DFT results

1. HfSiSe (P4/nmm): r²SCAN+rVV10 E_form -1.13 eV atom⁻¹
2. lithium tantalum sulfide (LiTa2S4) (P-6m2): r2SCAN meta-GGA E_form -1.35 eV atom⁻¹
3. silver barium tungsten oxide (AgBa2WO6) (C2/m): r2SCAN meta-GGA E_form -2.36 eV atom⁻¹
4. bismuth manganese chromium oxide (BiMn3Cr4O12) (Im-3): r²SCAN+U E_form -2.12 eV atom⁻¹
5. Li-Th-Ir-Sn compound LiThIrSn (F-43m): r2SCAN meta-GGA E_form -0.30 eV atom⁻¹
6. RbBF4 (P4/nbm): r2SCAN meta-GGA E_form -3.22 eV atom⁻¹ [measured: RbBF4 (Pnma): formation enthalpy -1880 kJ/mol (298.15 K, National Bureau of Standards critical evaluation of thermochemical measurements)]
7. magnesium rhodium fluoride (MgRhF7) (Imma): r2SCAN meta-GGA E_form -2.30 eV atom⁻¹
8. Mn3CuSi4 (R3): r2SCAN meta-GGA E_form -0.19 eV atom⁻¹